Calculated properties

PET-OMAD-S (machine-learned potential) predicts that Ga2NP (P-4m2) (remark: without LO-TO splitting) has a highest zone-center phonon frequency of 511 cm-1.
PBE predicts that PtS (P42/mmc) (biaxial ε_∥ = -2%, (001) plane) has an energy relative to the unstrained cell of 7.593 meV/atom and a mean in-plane stress, positive in tension of -3.128 GPa.
PBEsol+D3(BJ) predicts that NaN3 (R-3m) (+3% uniaxial strain along [11-20], other dimensions held) has a hole mass (harmonic mean over directions) of 2.362 m_e.
PBEsol gives PbMgSeTe (R3m) a lowest optical phonon at the zone centre (negative if imaginary) of 65.52 cm⁻¹.
r2SCAN predicts that RhCuAl2 (P4/mmm) has an elastic Debye temperature of 473.4 K.
PBE predicts that NaLiCo2O4 (R-3m) (1/1 superlattice) has a mean electron effective mass of 1.31 m_e.
revTPSS predicts that Cs2PtI6 (Fm-3m) has a computed smallest direct gap of 0.776 eV. In experiments on it, the optical gap is 1.3 eV (powder, UV-vis-NIR with integrating sphere).
PET-OMAD-S (machine-learned potential) gives MgTiSe3 (R-3) a shear modulus (Hill average) of 25.64 GPa, a Young's modulus (Hill average) of 67.60 GPa, an elastic constant C11 of 96.00 GPa, an elastic constant C12 of 44.85 GPa, an elastic constant C13 of 45.64 GPa and an elastic constant C33 of 93.55 GPa.
PBEsol gives rhombohedral CuScO2 a shear modulus (Hill average) of 46.23 GPa, a Young's modulus (Hill average) of 125.6 GPa, an elastic constant C11 of 217.2 GPa, an elastic constant C12 of 72.29 GPa, an elastic constant C13 of 108.8 GPa and an elastic constant C33 of 392.2 GPa.
PBE+D3(BJ) gives Ag3In (Pmm2) (remark: doubtful) a mean Fermi velocity of 10.17 10⁵ m/s.
PBE gives BaCu2Se2 (I4/mmm) a mean electron effective mass of 0.21 m_e.
PET-OMat-S (machine-learned potential) gives NaLiCl2 (P4/mmm) a volume of 20.4 Å³/atom.
LDA predicts that Y3AgIr2 (P-3m1) has a volume of 19.7 Å³/atom.
GFN1-xTB (tight binding) gives BAs (P-6m2) a hole mass (harmonic mean over directions) of 0.161 m_e.
CHGNet 0.3.0 (machine-learned potential) gives AlB2-type ScB2 (biaxial ε_∥ = +0.8%, (10-10) plane) (remark: without LO-TO splitting) a highest zone-center phonon frequency of 655 cm-1.
PBEsol gives hcp Cd (remark: without LO-TO splitting) a highest zone-center phonon frequency of 118 cm-1.